DFT results

Formula & Symmetry & System & experiment & Method & Remark & Calculated band gap [eV] \\
\hline
Ga5PAs4(100) surface & I-4m2 & 7.9 Å thin film & bulk GaP0.2As0.8 (alloy, F-43m): band gap = 1.65 eV (300 K, direct, electroreflectance) & HSE12s & - & 1.7 \\
Zn5RhY6(010) surface & Cmmm & 7.4 Å thin film & - & PBEsol & - & 0.0 \\
Pb2SeTe(100) surface & Pmmn & 8.8 Å thin film & bulk PbSe0.5Te0.5 (alloy, Fm-3m): band gap = 0.3 eV (300 K, optical gap) & HSE06 & - & 1.3 \\
AlBa2(110) surface & C2/m & 8.8 Å thin film & - & LDA & - & 0.0 \\
VCrCl4I2 & C2/m & - & - & optPBE-vdW & not the ground state; doubtful: the gap is so narrow that the bands may be crossed or inverted & 0.1 \\
cotunnite PbCl2 & Pnma & - & band gap = 4.86 eV (orthorhombic, 5 K, from n=1 and n=2 excitons, assumed hydrogenic, exciton series) & PBEsol & - & 2.9 \\
NbTiZr2N4(11-20) surface & P-6m2 & 7.6 Å thin film & - & HSE06 & - & 0.0 \\
SnPd3 & I4/mmm & - & - & r2SCAN & - & 0.0 \\
Sc2Te3(010) surface & Immm & 17.3 Å thin film & - & HISS & - & 1.3 \\
ZnHg2CdS4(11-20) surface & P3m1 & 4.0 Å thin film & - & HSEsol & - & 2.8 \\
W2VGeSi5(100) surface & Fmm2 & 4.5 Å thin film & - & PBEsol & - & 0.0 \\
Mo6W3Nb & P2_1/m & - & - & HSEsol & - & 0.0 \\
Al2GaPSb2(100) surface & Imm2 & 8.4 Å thin film & - & HSE06 & - & 1.6 \\
Ga2Zr2Hf(101) surface & P4/mbm & 11.5 Å thin film & - & r²SCAN+rVV10 & - & 0.0 \\
GaAg2Ca(10-10) surface & R-3m & 6.5 Å thin film & - & HSE06 & - & 0.0 \\
Pd2PtY3Mg3(10-10) surface & P-62m & 12.6 Å thin film & - & r2SCAN & - & 0.0 \\